r²SCAN predicts that a 2D sheet of GeBiSbTe4 (under an in-plane biaxial strain of +2.4%) has an energy relative to the unstrained structure of 8.255 meV/atom and an average in-plane stress (tensile positive) of 2.412 N/m.

DD-r2SCANH gives carbonyl sulfide (R3m) (pressurized to 4.5 GPa) a calculated direct gap Eg,dir of 7.230 eV.

HSE06 gives strontium stannate (Imma) (ε_[010] = +3.6%, uniaxial) an atomic volume of 13.5 Å3/atom. In experiments on unstrained SrSnO3 (Pnma), the volume is 13.13 Å³/atom (diffraction).

r2SCAN-L predicts that Zr4N3 (Cmmm) (on the lattice of Ti4N3) has a density of electronic states g(E) within roughly 0.2 eV on either side of the Fermi level of 0.395 states/eV per atom.

PBEsol predicts that TiCr2RuC2 (P63/mmc) has a calculated energy gap of 0.00 eV.

HSE03 gives BiSn2Ag6Ni3 (P3m1) (using the Ni3Cu6Sn2Bi cell parameters) a calculated energy gap of 0.00 eV.

r²SCAN predicts that CuSc6TeSe (P-62c) has a density of electronic states g(E) within roughly 0.4 eV on either side of the Fermi level of 1.000 states/eV per atom and a relative energy vs. P-6 ordering of 5.184 meV/atom.

r²SCAN predicts that AuAg3La4 (P4/mmm) (pressurized to 4 GPa) has a volume change of -5.840 %.